DFT results

Compound  Symmetry  Method  Volume per atom [A^3/atom]  experiment
TaSn2S3Se3  Cm  r²SCAN+D3(BJ)  24.0  -
Rb2SrZn2SeS3  Cm  DFT (r2SCAN)  27.3  -
WMoU2N8  I4/mmm  OFR2  10.9  -
lithia (Li2O)  P4_2/mnm  SevenNet-0 (machine-learned potential)  9.9  Li2O (Fm-3m): volume 8.23 Å³/atom (diffraction)
Ir2Ti2SiGe  P-6m2  DFT (LDA)  14.1  -
In3YLa2Te6  C2/m  DFT (PBEsol)  34.1  -
Mg4ZnNi3O8  P-6m2  rigid-ion Morse (force field)  11.1  -
Cd4SeSTe2  Pm  DFT (PBEsol)  30.2  -